First-principles data

N at the O position (site 1 of 3) in orthorhombic iron(II) selenate (Pmn2$_{1}$) (12.5% N-doped) was studied in HSE06 hybrid DFT (remark: not the ground state), where its calculated gap between filled and empty levels equals 1.689 eV, its net spin moment of the cell equals 9 μB and its largest spin moment on one atom equals 4.119 μB.
AlB2-type niobium diboride (P6/mmm) was studied in DFT-LDA, where its density of states within about 0.4 eV of the Fermi level equals 0.323 states/eV per atom.
Within GGA-PBEsol, a neutral S vacancy in GdTlS2 (R-3m) (28-atom cell) is found to have a net spin moment of the cell of 49 μB and a largest spin moment on one atom of 6.908 μB.
Within HSE12, orthorhombic Rb$_{2}$AgNbS$_{4}$ (Fddd) is found to have a calculated band gap of 3.46 eV.
As measured, LaFeO3 (Pnma) has a = 3.92 Å (perovskite, on the paper's own axes). orthorhombic LaFeO3 (Pnma) was studied in r2SCAN meta-GGA, where its lattice constant a equals 5.605 Å, its lattice constant b equals 7.882 Å and its lattice constant c equals 5.565 Å.
Within GGA-PBEsol, Nb8V (I4/mmm) is found to have a density of states within about 0.4 eV of the Fermi level of 1.405 states/eV per atom, a shear modulus (Hill average) of 30.06 GPa, a Young's modulus (Hill average) of 85.47 GPa, an elastic constant C11 of 262.6 GPa, an elastic constant C12 of 142.2 GPa and an elastic constant C13 of 140.0 GPa.
Cd3ZnS3Te (Cm) was studied in HSE06 hybrid DFT, where its lattice constant a equals 15.62 Å, its lattice constant b equals 4.184 Å, its lattice constant c equals 7.254 Å, its density equals 4.947 g/cm³, its mean distance to the nearest neighbour equals 2.503 Å and its β of the conventional cell equals 117.5 °.
Pb at the Al position in tetragonal TiCo$_{2}$Al$_{2}$ (I4/mmm) (1 of 10 replaced) was studied in r2SCAN meta-GGA (remark: doubtful: it includes the strain energy of another functional's geometry), where its substitution energy equals 2.06 eV.
Within PET-OMat-S (machine-learned potential), the (11$\bar{2}$0) surface of rhombohedral Mg$_{2}$Zn$_{3}$SSe$_{4}$ (R3m) (8.0 Å thick film) is found to have a surface energy of 0.34 J/m².
A film with its surfaces parallel to the (001) planes of ScHfNi (ca. 8 Å thick, in the ordered crystal's own setting) was studied in TASK (remark: doubtful: the average over energy may be far from the value at the Fermi level itself, and can even change the other way), where its density of states within about 0.2 eV of the Fermi level equals 0.803 states/eV per atom.
Within SevenNet-l3i5 (machine-learned potential), CsF2 (I4/mmm) (remark: doubtful: it relaxed to a cell whose proportions differ from the given one's by over 8%) is found to have a volume of 23.1 Å³ per atom.
triclinic WMo$_{4}$Ni (P$\bar{1}$) was studied in GGA-PBEsol, where its density of states within about 0.4 eV of the Fermi level equals 1.062 states/eV per atom, its shear modulus (Hill average) equals 91.28 GPa, its Young's modulus (Hill average) equals 245.9 GPa, its Poisson's ratio (Hill average) equals 0.347, its longitudinal speed of sound in a polycrystal equals 5.756 km/s and its transverse speed of sound in a polycrystal equals 2.785 km/s.
The (110) surface of tetragonal Ca$_{4}$Mg (I4/m) (20.3 Å thick film) was studied in PET-OMAD-S (machine-learned potential), where its surface energy equals 0.42 J/m².
Within HLE17, the (100) surface of Sb4Se3Te3 (Immm) (8.5 Å film) (remark: doubtful) is found to have a density of states within about 0.2 eV of the Fermi level of 0.407 states/eV per atom.
A neutral Ta interstitial in Zr2TaSe5Te (P1) (36-atom cell, from the pure elements) was studied in r²SCAN+rVV10 (remark: doubtful: it includes the strain energy of another functional's geometry), where its formation energy equals 0.47 eV.
A neutral As-on-Se antisite in a sheet of AsSeCl (36-atom cell) was studied in GGA-PBEsol, where its height between the outermost atoms equals 3.220 Å, its mean outward shift of the defect site's first shell of neighbours equals -0.091 Å and its largest shift of a host atom equals 0.174 Å.
When PdSi (Pnma) is measured, the volume is 14.65 Å³/atom (diffraction). tetragonal palladium monosilicide (P4/nmm) was studied in SevenNet-0 (machine-learned potential), where its volume equals 14.4 Å³ per atom.
Mo at the Ta position in tetragonal TaNi (P4/nmm) (1 of 16 replaced) was studied in optB88-vdW, where its density of states within about 0.4 eV of the Fermi level equals 0.609 states/eV per atom.
In experiments on CdO (Fm-3m), the volume is 12.94 Å³/atom (diffraction). Within N12, cubic cadmium(II) oxide (Pm$\bar{3}$n) is found to have a volume of 20.0 Å³ per atom.
Within r²SCAN+SOC, Zn at the Al position in tetragonal Ba$_{2}$Al (I4/mmm) (1 of 9 replaced) is found to have a density of states within about 0.4 eV of the Fermi level of 0.839 states/eV per atom.
N at the C position in niobium gallium carbide MAX phase (P6$_{3}$/mmc) (1 of 8 replaced) was studied in r²SCAN-L (remark: doubtful: it includes the strain energy of another functional's geometry), where its substitution energy equals -0.71 eV.
Fe at the Cu position (site 3 of 3) in trigonal Co$_{4}$Ag$_{5}$Cu$_{3}$ (P3m1) (11.1% Fe-doped) was studied in GGA-PBEsol, where its density of states within about 0.4 eV of the Fermi level equals 0.697 states/eV per atom, its spin polarisation near the Fermi level equals -54.31 %, its net spin moment of the cell equals 23.37 μB and its largest spin moment on one atom equals 2.809 μB.
Within TM, the (111) surface of RuIr3 (Pm-3m) (6.6 Å film) is found to have a density of states within about 0.2 eV of the Fermi level of 1.266 states/eV per atom.
Within r²SCAN+rVV10, a neutral C interstitial in HfNiZn11 (P-1) (26-atom cell) is found to have a density of states within about 0.4 eV of the Fermi level of 0.260 states/eV per atom.